beta-As2Te3 (R-3m)
functional: HSE06
calculated E_g: 0.53 eV
measured: As2Te3 (amorphous): optical gap 0.83 eV (298 K, Tauc gap)

BaAl2O(BO3)2 (R32)
functional: r2SCAN
calculated E_g: 5.27 eV
measured: optical gap 6.19 eV

TaMo7 (Immm)
functional: r2SCAN
calculated E_g: 0.00 eV

silver(I) tellurite (Ag2TeO3) (P2_1/c)
functional: r2SCAN
calculated E_g: 2.04 eV

Sr2Ca2As2O (I4/mmm)
functional: DD-r2SCANH with spin-orbit coupling
calculated E_g: 2.07 eV

lithium chlorosulfate (LiSO3Cl) (C2/m)
functional: r2SCANh
calculated E_g: 6.39 eV

Sr5Nb4O15 (P-3m1)
functional: DD-RSH-CAM with spin-orbit coupling
calculated E_g: 5.09 eV
measured: Sr5Nb4O15 (P-3c1): band gap 4.04 eV (powder, diffuse reflectance onset)

zinc-blende ZnSe (F-43m)
functional: DD-RSH-CAM with spin-orbit coupling
calculated E_g: 2.98 eV
measured: band gap 2.8 eV (0 K)

full-Heusler Ni2MnSb
functional: r2SCAN
calculated E_g: 0.00 eV

rhombohedral C60 polymer (carbon) (R-3m)
functional: HSE06
calculated E_g: 1.32 eV
measured: C (phase not stated): band gap 5.2 eV

Mg11V6O26 (P-1)
functional: r2SCAN+U
calculated E_g: 3.46 eV

Th3OsTe2 (Cmcm), spin polarization neglected
functional: HSE06
calculated E_g: 0.00 eV

KZrF5 (P2_1/c)
functional: PBE0
calculated E_g: 9.11 eV

Zn2HfO4 (C2/m)
functional: B3LYP
calculated E_g: 4.79 eV

SrHfO3 (Pnma)
functional: G0W0 with spin-orbit coupling
calculated E_g: 6.47 eV
measured: SrHfO3 (Pnma): band gap 6.1 eV (film, spectroscopic ellipsometry)

K6CoSe4 (P6_3mc)
functional: HSE06
calculated E_g: 2.63 eV

CdZn2S3 (Cc)
functional: r2SCANh
calculated E_g: 2.83 eV

Cu2CdSiS4 (I-42m)
functional: r2SCAN
calculated E_g: 1.40 eV
measured: Cu2CdSiS4 (wurtz-stannite, Pmn21): band gap 2.45 eV (300 K, indirect)

Sr9Sn3N2 (P-3m1)
functional: HSE06
calculated E_g: 0.00 eV

SrTi2As2O (P4/mmm)
functional: PBEsol
calculated E_g: 0.00 eV

YIr2O6 (P-31m)
functional: HSE06
calculated E_g: 0.81 eV

Ca3Pd2Ga2 (Pbcm)
functional: r2SCAN
calculated E_g: 0.00 eV

Zr3SnO8 (P-43m)
functional: G0W0 with spin-orbit coupling
calculated E_g: 6.07 eV

Ca3Pb2O7 (Cmc2_1)
functional: r2SCANh
calculated E_g: 2.25 eV

KNd2NbO6 (C2/m)
functional: HSE06
remark: 4f levels left out
calculated E_g: 5.14 eV

beta-stannous sulfide (Cmcm)
functional: HSE06 with spin-orbit coupling
calculated E_g: 0.55 eV
measured: SnS (alpha-SnS, orthorhombic Pnma): band gap 1.05 eV

CuMg2GaS4 (I-42m)
functional: DD-RSH-CAM with spin-orbit coupling
calculated E_g: 3.98 eV

Ca2InPN4 (P2_1), start: r²SCAN
functional: GW (G0W0 from r2SCAN)
calculated E_g: 3.19 eV

Ag2Ga2TeS3 (C2)
functional: HSE06
calculated E_g: 1.97 eV

LiZn2InS4 (I-42m)
functional: HSE06
calculated E_g: 3.27 eV

InPS4 (I-4)
functional: HSE06
calculated E_g: 3.58 eV
measured: band gap 3.44 eV

BeIn2Te4 (I-4)
functional: DD-RSH-CAM with spin-orbit coupling
calculated E_g: 1.62 eV